Calculated properties

Experiment gives AlRu (Pm-3m) a volume of 13.39 Å³/atom (diffraction). When CsCl-type AlRu is calculated with PET-MAD-S 1.6 (machine-learned potential), the volume per atom is 13.2 A^3/atom. We ran MACE-MPA-0 (machine-learned potential) on cubic Pt1 Si1 V1 (F-43m) and found that its volume per atom is 16.1 A^3/atom. We ran SCAN on Pb2Sn4SSe5 (Cm) (-1.5% uniaxial strain along [001]) and found that its calculated Eg is 0.27 eV. We ran PBE+D4 on tetragonal As2 Mg4 Se1 (P4/mmm) and found that its calculated Eg is 0.00 eV. We ran r²SCAN on orthorhombic Pb1 Si7 (Amm2) and found that its softest optical mode frequency at q = 0 (negative if unstable) is 47.25 cm-1. We ran GGA-PBEsol on tetragonal O10 Ta3 V1 (P4mm) and found that its ρ_calc is 4.987 g/cm³, its average nearest-neighbor distance ⟨dNN⟩ is 1.854 angstrom, its lattice parameter along the a axis is 5.169 angstrom, its c is 9.394 angstrom and its average nearest-neighbor distance at the 5-coordinate V site is 1.804 angstrom. In experiments on unstrained PbF2 (cubic, Fm-3m), the refractive index is 1.818 (single crystal, at 400 nm). In experiments on unstrained PbF2 (fluorite, Fm-3m), the electronic permittivity is 2.9 (approximate value). We ran GGA-PBEsol on cubic lead fluoride (Fm-3m) (biaxially strained by +3% in the (111) plane, cell otherwise fixed) and found that its softest optical mode frequency at q = 0 (negative if unstable) is 58.86 cm-1, its ⟨ε∞⟩ is 3.337, its n∞ (orientational average) is 1.827 and its extraordinary minus ordinary refractive index is 0.007. When tetragonal Ge1 Hf3 O8 (P-4m2) (under 12 GPa pressure) is calculated with HSE06@PBE, the calculated Eg is 2.63 eV.